Crystal	Space group	Case	Theory	Remark	Result	lab value
V2CrCu	P4/mmm	-	PET-OMat-S (machine-learned potential)	without LO-TO splitting	highest optical phonon frequency at Γ 316 1/cm	-
Ac2HfN2S2	I4/mmm	-	SevenNet-l3i5+D3(BJ) (machine-learned potential)	-	atomic volume 19 Å^3/atom	-
TaNb4Ru5	P2/m	-	r2SCAN	-	smallest first-neighbour distance of tantalum 2.633 Å; distance from Ta to its farthest first-shell neighbor 2.665 Å	-
InGaAl5P7	R3m	(0001)-plane biaxial strain: +2%	PET-OMat-S (machine-learned potential)	-	strain energy 8.973 meV atom⁻¹; mean in-plane stress σ∥ (positive = tensile) 3.228 GPa	-
B2 CuSc	Pm-3m	-	MACE-MPA-0 (machine-learned potential)	-	atomic volume 17 Å^3/atom	volume = 17.26 Å³/atom (diffraction)
CoCu3	P4/nmm	-	r2SCAN+rVV10	-	electronic density of states near the Fermi level (within about 0.2 eV) 0.411 states/eV per atom; spin polarization near EF -34.84 %	-
Ag3NbS2Se2	Cmm2	-	vdW-DF-C09	doubtful	CBM effective mass 1.26 m0	-
Pd2HfGe2	I4/mmm	-	r2SCAN	-	formation energy from the elements -0.5 eV/atom	-
Ba2SnSTe2Se	Immm	-	r2SCAN	-	formation energy from the elements -1.4 eV/atom	-
Nb4Ag	I4/m	-	PBEsol	-	atomic volume 18 Å^3/atom	-
LaOH	F-43m	-	LDA (VWN)	-	CBM effective mass 0.92 m0	-
ZrTiO4	P2/c	-	r2SCAN	-	CBM effective mass 2.06 m0	-
Nb4MgC2As	P-6m2	-	PET-OMAD-S (machine-learned potential)	-	elastic stiffness coefficient c44 85.85 GPa; Hill-averaged Poisson ratio 0.247; polycrystalline P-wave velocity 5.987 km s⁻¹; speed of sound (shear waves, polycrystal) 3.469 km s⁻¹; θD from the mean sound velocity 465.8 K	-
MoPtTi	Cmmm	-	HISS+SOC	-	electronic density of states near the Fermi level (within about 0.2 eV) 0.636 states/eV per atom	-
SrPtCu4	P-6m2	-	PBEsol+SOC	-	electronic density of states near the Fermi level (within about 0.2 eV) 0.298 states/eV per atom	-
Sn2MnSe3S3	Cm	(001)-plane biaxial strain: +0.5%	HISS	-	magnetic moment per atom 0.3 μB per atom	-
HgZn3S3Te	P3m1	-	Stillinger-Weber (force field)	-	atomic volume 23 Å^3/atom	-
TiCoNi2	P4/mmm	-	LAK	doubtful	magnetic moment per atom 0.2 μB per atom	-
C10H10Cl2CdN6O2	P-1	-	LDA	doubtful	hole effective mass (harmonic mean over directions) 2.363 m0	-
YInCu2Te4	P2/m	-	r2SCAN	-	strong-absorption onset (α = 10 μm⁻¹) 1.533 eV; reflectivity R(λ = 589 nm) 36.23 %; real refractive index (589 nm) 3.599; extinction coefficient κ (λ = 589 nm) 1.194; real refractive index (193 nm) 1.444; extinction coefficient κ (λ = 193 nm) 2.100	-
KAt	F-43m	-	DSH	-	computed E_gap 6.2 eV	-
TiAlO3	Pnma	-	r2SCAN	-	electronic density of states near the Fermi level (within about 0.4 eV) 0.225 states/eV per atom; spin polarization near EF 99.93 %; largest atomic spin magnetic moment 0.923 μ_B	-
C8H6BrN3O2	P-1	at 1 gigapascals	r2SCAN+D3(BJ)	-	volume change -6.115 %	-
C6H6N2OSe2	P2_1	-	r2SCAN+D3(BJ)	-	atomic volume 12 Å^3/atom	-